Simulation summary

With GGA-PBEsol, we obtain for Nb11W (space group Immm, #71) (pressurized to 10 GPa) a DOS near E_F (about ±0.4 eV) of 1.236 states/eV per atom. Calculations on W2TiMoTe8 (space group P3m1, #156) (+1.6% axial strain along [1-100] at fixed cross-section) with r²SCAN+rVV10 yield a DOS near E_F (about ±0.4 eV) of 0.212 states/eV per atom, a total energy per atom referenced to zero strain of 2.190 meV per atom and a σ (uniaxial, tension positive) of 1.803 GPa. With r²SCAN, we obtain for Sc4Mn2Fe2Si3Ge (space group Pm, #6) ((010) biaxial strain, ε = +3%) a DOS near E_F (about ±0.4 eV) of 0.636 states/eV per atom, a spin polarization near the Fermi level of -22.21 %, a largest on-site spin moment of 3.590 μB, a total energy per atom referenced to zero strain of 12.62 meV per atom and a mean in-plane normal stress in the tension-positive convention of 3.861 GPa. With GGA-PBEsol, we obtain for Fe2BC (space group P-6m2, #187) a DOS near E_F (about ±0.4 eV) of 0.570 states/eV per atom, a spin polarization near the Fermi level of 2.12 % and a largest on-site spin moment of 0.327 μB. With optB88-vdW, we obtain for La3Pt2O7 (space group I4/mmm, #139) a DOS near E_F (about ±0.4 eV) of 0.136 states/eV per atom. Calculations on K2TaAlO6 (space group P4/mmm, #123) (P4/mmm chemical order, 33% hetero-pairs) with TM (remark: doubtful) yield a DOS near E_F (about ±0.4 eV) of 0.610 states/eV per atom. Calculations on 4Hb-TaS2 (+3% [1-100] uniaxial strain) with HSE12 yield a DOS near E_F (about ±0.4 eV) of 0.333 states/eV per atom. Calculations on Ti5Ir6Cu (space group Immm, #71) with r²SCAN yield a DOS near E_F (about ±0.4 eV) of 0.640 states/eV per atom. With LDA (VWN), we obtain for VPt2S2Se4 (space group P-3m1, #164) (FM spin arrangement) a DOS near E_F (about ±0.4 eV) of 0.448 states/eV per atom, a spin polarization near the Fermi level of 61.59 % and a largest on-site spin moment of 1.335 μB. With r²SCAN+SOC, we obtain for TaNb2Mo2W6 (space group Cm, #8) ((100) biaxial strain, ε = -2%) a DOS near E_F (about ±0.4 eV) of 0.414 states/eV per atom. With GGA-PBEsol, we obtain for Nb2Co3NiSi6 (space group R3m) (on the lattice of V2Co3NiSi6) a DOS near E_F (about ±0.4 eV) of 0.367 states/eV per atom. Calculations on NbZrW2C4 (space group Imma, #74) (Imma chemical order, 46% hetero-pairs) with r²SCAN+rVV10+SOC yield a DOS near E_F (about ±0.4 eV) of 0.339 states/eV per atom. Calculations on CuZn5O6 (space group P3m1, #156) with BLYP yield a DOS near E_F (about ±0.4 eV) of 0.329 states/eV per atom. With r²SCAN, we obtain for NbVTi2O8 (space group C222) a DOS near E_F (about ±0.4 eV) of 0.285 states/eV per atom, a spin polarization near the Fermi level of 91.47 % and a largest on-site spin moment of 1.742 μB. With r²SCAN, we obtain for ordered Sn0.5Ge1.5C5 (space group R3m, #160) a DOS near E_F (about ±0.4 eV) of 0.086 states/eV per atom. With vdW-DF-cx, we obtain for Ta2MoWSi2C6 (space group Cm, #8) ((001) biaxial strain, ε = -1.2%) a DOS near E_F (about ±0.4 eV) of 0.420 states/eV per atom. With r²SCAN+D3(BJ), we obtain for C20H20F6O4PS12 (space group P-1, #2) (pressurized to 3 GPa) a DOS near E_F (about ±0.4 eV) of 0.059 states/eV per atom. Calculations on Zr2Ni12Si7 (space group P-3, #147) ((11-20) biaxial strain, ε = -2.4%) with HSE yield a DOS near E_F (about ±0.4 eV) of 0.323 states/eV per atom, a total energy per atom referenced to zero strain of 13.04 meV per atom and a mean in-plane normal stress in the tension-positive convention of -7.551 GPa. Calculations on Ta4ReWTiMn (space group Pmm2, #25) with HSE yield a DOS near E_F (about ±0.4 eV) of 0.526 states/eV per atom. With HSE, we obtain for W2RuPt9 (space group P4/mmm) a DOS near E_F (about ±0.4 eV) of 0.772 states/eV per atom, an isotropic shear modulus μ (Hill approximation) of 103.5 GPa, an isotropic Young's modulus in the Voigt–Reuss–Hill (VRH) scheme of 277.4 GPa, a C11 of 391.6 GPa, a C12 of 235.8 GPa and a C13 of 243.4 GPa. When NpCo2 (Laves phase, Fd-3m) is measured, the ordered moment is 0.5 μB (polycrystal, for Np, 5 K, field-induced ferromagnetic state above 25 kOe, neutron diffraction). With DFT-LDA, we obtain for NpCo2 (space group R-3m) a DOS near E_F (about ±0.4 eV) of 2.054 states/eV per atom and a largest on-site spin moment of 1.515 μB. With r²SCAN, we obtain for NbWRu2Ni4Si10 (space group C2, #5) (pressurized to 3 GPa) a DOS near E_F (about ±0.4 eV) of 0.243 states/eV per atom. Calculations on Y6Co4AgAu (space group I4/mmm) with HSE yield a DOS near E_F (about ±0.4 eV) of 0.496 states/eV per atom, a spin polarization near the Fermi level of 19.12 % and a largest on-site spin moment of 1.700 μB. With HSE, we obtain for Hf2Zr2Pt3Au (space group Fmm2, #42) a DOS near E_F (about ±0.4 eV) of 0.705 states/eV per atom. With BEEF-vdW, we obtain for La3Cu (space group Pnma) a DOS near E_F (about ±0.4 eV) of 1.415 states/eV per atom. With OFR2, we obtain for Pt2PdSe6 (space group P-31m, #162) (P-31m chemical order, 33% hetero-pairs) a DOS near E_F (about ±0.4 eV) of 0.315 states/eV per atom. Calculations on HfZr2CrC4 (space group P-1) (P-1 order) with HSE03 yield a DOS near E_F (about ±0.4 eV) of 0.213 states/eV per atom, a spin polarization near the Fermi level of 52.12 % and a largest on-site spin moment of 2.453 μB. Calculations on UPdSb2 (space group P4/nmm, #129) with PBEsol+D3(BJ) yield a DOS near E_F (about ±0.4 eV) of 1.695 states/eV per atom and a largest on-site spin moment of 1.667 μB. With GGA-PBEsol, we obtain for La4GeP2Se (space group P-1, #2) a DOS near E_F (about ±0.4 eV) of 0.356 states/eV per atom and an energy relative to the P2/m ordering of 12.21 meV per atom. In experiments on unstrained UIr (P21/c), the ordered moment is 0.6 μB (for U). With PBEsol+SOC, we obtain for UIr (space group P2_1/c, #14) (+4.5% axial strain along [010] at fixed cross-section) (remark: doubtful) a DOS near E_F (about ±0.4 eV) of 2.447 states/eV per atom, a largest on-site spin moment of 1.092 μB and a largest single-atom μ_orb (magnitude) of 1.167 μB. Calculations on Nb2WMoCo8 (space group P3m1, #156) with BEEF-vdW (remark: doubtful: a missing or small moment may come from starting with too little spin, or none) yield a DOS near E_F (about ±0.4 eV) of 1.624 states/eV per atom. With PBEsol+D3(BJ), we obtain for Sn4S5Te3 (space group P3m1) (-2% uniaxial strain along [1-100]) a DOS near E_F (about ±0.4 eV) of 0.293 states/eV per atom.